Calculated properties

DFT (PBEsol) run on ordered ZnS0.25Se0.5Te0.25 (space group Pmm2, #25) finished: elastic Debye temperature θD = 273.8 K
hybrid DFT (HSE06) run on NaFeO2 (space group P2/c, #13) finished: theoretical band gap = 3.05 eV
SevenNet-l3i5 (machine-learned potential) run on MnPt15 (space group Pm-3m, #221) finished: C11 = 173.8 GPa, C12 = 228.5 GPa, C44 = 118.0 GPa
DFT (r2SCAN) run on Hf3In2 (space group R-3m, #166) finished: cell length a = 4.944 Å, c lattice constant = 15.30 Å, ρ = 11.77 g/cc, average nearest-neighbor distance = 2.962 Å, shortest bond length from In to its first coordination sphere = 2.887 Å, maximum distance from In to its first-shell neighbors = 3.612 Å
HSE12s run on inverse Heusler Fe2CoSi (space group F-43m, #216) (remark: doubtful: the cells may be in different spin or electronic states, so their differences needn't come from the stated change) finished: net spin moment = 1.69 μ_B/atom; vs expt.: saturation moment per atom 1.22 μB (polycrystal, 5 K, SQUID magnetometry at 5 T)
DFT (r2SCAN) run on GaVSe4 (space group Pnc2) finished: mean density of states in a window of roughly ±0.4 eV centred on EF = 0.534 states/eV per atom, GH = 29.43 GPa, Hill Young's modulus EH = 77.90 GPa, Hill-averaged Poisson ratio = 0.323, longitudinal wave velocity of the polycrystalline aggregate = 4.422 km s⁻¹, aggregate shear-wave velocity VS = 2.260 km s⁻¹
LAK run on SbInO3 (space group Pnma) finished: absorption edge at α = 10 μm⁻¹ = 3.187 eV, reflectivity at 589 nm = 16.75 %, refractive index at a wavelength of 589 nm = 2.385, extinction coefficient at 589 nm = 0.000, refractive index at a wavelength of 193 nm = 2.262, extinction coefficient at 193 nm = 1.195
r²SCAN+rVV10 run on Zr4MnPd3 (space group P4/mmm, #123) finished: volume = 17.7 Å³ per atom
HSE06+BSE run on Sb2S3 (space group R-3c, #167) finished: 50th-percentile optical transition energy = 3.689 eV
DFT (PBEsol) run on Zn2Al2N2SO (space group Pm, #6) finished: volume = 12.8 Å³ per atom
PET-OMAD-S (machine-learned potential) run on Sc4RhAg3 (space group P4/mmm, #123) (remark: without LO-TO splitting) finished: top zone-centre optical mode = 253 cm⁻¹
PET-MAD-S 1.6 (machine-learned potential) run on Rb2CaMgSb2 (space group I4mm) finished: formation energy = -0.87 eV atom⁻¹